{"formula": "ErZn", "case": "(110) film, about 7 Å thick, with Lu for the outermost Er", "xc": "r2SCAN", "remark": "doubtful", "magnetic moment [μB/atom]": 0.55}
{"formula": "La2ScInO6", "sg": "P21/c", "xc": "PBEsol", "average volume per atom [Å3/atom]": 13.5}
{"formula": "BiMnMg14", "sg": "P-6m2", "xc": "HSE06", "density of states within about 0.4 eV of the Fermi energy [states/eV per atom]": 0.380, "spin polarisation near the Fermi level [%]": -13.49, "largest atomic spin magnetic moment [μB]": 4.648}
{"formula": "V3As2", "sg": "P4/m", "case": "Ga_As defect (8-fold site), site fraction 1/16", "xc": "r2SCAN", "remark": "doubtful", "ΔE_sub [eV]": 1.28}
{"formula": "Na6S2O9", "sg": "I4/mmm", "case": "Se substituting for O (6-fold site), 1 in 18", "xc": "PBEsol", "onset of the high-absorption region (α ≥ 10/μm) [eV]": 4.959, "optical reflectivity at a wavelength of 589 nm [%]": 6.418, "RI at 589 nm": 1.679, "k at 589 nm": 0.000, "RI at 193 nm": 1.785, "k at 193 nm": 0.247}
{"formula": "LiCsTeBr2Cl4", "sg": "C2", "xc": "BLYP+D3(BJ)", "average volume per atom [Å3/atom]": 33.3}
{"formula": "In2NAs", "sg": "Pmc21", "case": "neutral V_In defect (site 2 of 2), 32-atom host supercell", "xc": "optPBE-vdW", "density of states within about 0.4 eV of the Fermi energy [states/eV per atom]": 0.242}
{"formula": "W5Ta7", "sg": "Cmmm", "case": "Mo_W defect (next to 7 Ta and 7 W), site fraction 1/10", "xc": "BLYP", "density of states within about 0.4 eV of the Fermi energy [states/eV per atom]": 0.823}
{"formula": "Mo5W2Nb", "sg": "I4/mmm", "case": "neutral V_Nb defect, 32 atoms per supercell, pure elements as reference", "xc": "r2SCAN+D3(BJ)", "E_f [eV]": 4.48}
{"formula": "In3P2Sb", "sg": "Cm", "case": "Ga_In defect (site 1 of 6), site fraction 1/18", "xc": "MACE-MPA-0+D3(BJ) (machine-learned potential)", "ΔE_sub [eV]": -0.10}
{"formula": "Sc2Ba2O5", "sg": "Cm", "case": "N_O defect (4-fold site), site fraction 1/20", "xc": "GW (G₀W₀@r2SCAN)", "theoretical largest spacing between adjacent energy levels near the Fermi level [eV]": 2.291, "theoretical HOMO-LUMO gap [eV]": 2.291}
{"formula": "(100)-oriented AlGaZn2Ca surface", "sg": "I-4m2", "case": "8.1 Å thin film", "xc": "HSE06", "remark": "doubtful: it includes the strain energy of another functional's geometry", "surface energy σ [J m-2]": 0.99}
{"formula": "HfO2", "sg": "Pbcn", "xc": "r2SCAN+D3(BJ)", "average volume per atom [Å3/atom]": 12.2, "experimental value": "HfO2 (P21/c): volume = 11.53 Å³/atom (diffraction)"}
{"formula": "(11-20)-oriented Al5Ni surface", "sg": "P-3m1", "case": "5.6 Å thin film", "xc": "PBEsol", "surface energy σ [J m-2]": 1.28}
{"formula": "Ga6PAs5", "sg": "Pmm2", "case": "Ge substituting for Ga (site 3 of 4), 1 in 12", "xc": "r2SCAN", "cell parameter a [Å]": 3.996, "unit-cell parameter b [Å]": 12.06, "lattice parameter c [Å]": 5.637, "⟨d⟩ from the doped site to its 4 NNs [Å]": 2.500, "per-atom volume change ΔV/V_0 [%]": 1.464}
{"formula": "VSn", "sg": "P6/mmm", "xc": "PBEsol", "remark": "doubtful: the average over energy may be far from the value at the Fermi level itself, and can even change the other way", "density of states within about 0.2 eV of the Fermi energy [states/eV per atom]": 0.839}
{"formula": "CoAl5", "sg": "P-3m1", "case": "Ga substituting for Al (site 2 of 3), 1 in 20", "xc": "PBEsol+DMFT", "long-time d-shell moment in the paramagnet (maximum over sites) [μB]": 0.332, "maximum equal-time d-shell moment [μB]": 1.383}
{"formula": "Na2Te2O7", "sg": "Imma", "case": "Zn substituting for Na (site 1 of 2), 1 in 8", "xc": "r2SCAN", "ΔE_sub [eV]": 1.56}
{"formula": "(100)-oriented Al4RhIr3 surface", "sg": "I4/mmm", "case": "8.4 Å thin film", "xc": "r2SCAN", "mean distance to the closest neighbouring atom [Å]": 2.534, "slab thickness between the outermost nuclei [Å]": 6.528, "shortest interatomic distance [Å]": 2.492}
{"formula": "Au5YLa4", "sg": "P4/mmm", "xc": "PBEsol", "density of states within about 0.2 eV of the Fermi energy [states/eV per atom]": 0.888}
{"formula": "MoAlZrN3", "sg": "I4mm", "case": "S_N defect (next to 4 Al, 1 Mo and 1 Zr), 16.7% S doping", "xc": "r2SCAN", "density of states within about 0.4 eV of the Fermi energy [states/eV per atom]": 0.342}
{"formula": "Sn3Pd4LaBa2", "sg": "C222", "case": "Sr_Ba defect, site fraction 1/6", "xc": "optPBE-vdW", "density of states within about 0.4 eV of the Fermi energy [states/eV per atom]": 0.615}
{"formula": "Ti6Ga2N", "sg": "P4/mmm", "xc": "r2SCAN+SOC", "density of states within about 0.4 eV of the Fermi energy [states/eV per atom]": 0.996}
{"formula": "ordered KIn0.25Ga0.75S2", "sg": "P1", "xc": "HSE06", "remark": "doubtful: it includes the strain energy of another functional's geometry", "ΔH_mix relative to KInS2 (Pna21) and KGaS2 (Pna21) [meV/atom]": 1.858}
{"formula": "Pd2Pt4Nb", "case": "(110)-cut slab, slab thickness of about 11 Å, surface indexed in the ordered cell", "xc": "LDA", "work function φ [eV]": 5.30}
{"formula": "ordered Mg0.4Cd0.6S0.2Te0.8", "sg": "Cm", "case": "Sb_Mg defect, site fraction 1/6", "xc": "SOGGA", "remark": "doubtful: it includes the strain energy of another functional's geometry", "ΔE_sub [eV]": 3.10}
{"formula": "Au6PdMg2", "sg": "C2/m", "xc": "r2SCAN+SOC", "density of states within about 0.4 eV of the Fermi energy [states/eV per atom]": 0.285}
{"formula": "NiTeO4", "sg": "Imma", "case": "neutral Li_i defect, 24-atom host supercell", "xc": "SCAN0", "remark": "not the ground state; doubtful: the moment doesn't fit the electron count, so bands are partly filled on this k-mesh", "theoretical largest spacing between adjacent energy levels near the Fermi level [eV]": 1.836, "theoretical HOMO-LUMO gap [eV]": 0.000, "net spin magnetic moment per cell [μB]": 8.75, "largest atomic spin magnetic moment [μB]": 1.753}
{"formula": "cubic GaP", "xc": "HISS", "theoretical largest spacing between adjacent energy levels near the Fermi level [eV]": 2.568, "theoretical HOMO-LUMO gap [eV]": 2.568, "experimental value": "band gap = 2.26 eV (approximate)"}
{"formula": "GaCsCl3", "sg": "P-1", "xc": "SevenNet-l3i5 (machine-learned potential)", "K_0 [GPa]": 7}
{"formula": "(10-11)-oriented V6Ta7 surface", "sg": "R-3m", "case": "4.3 Å thin film", "xc": "PBEsol", "density of states within about 0.2 eV of the Fermi energy [states/eV per atom]": 1.572}
{"formula": "ordered Cd0.6Hg0.4S", "sg": "Imm2", "xc": "r2SCAN", "orientationally averaged effective hole mass (harmonic average) [m₀]": 0.244}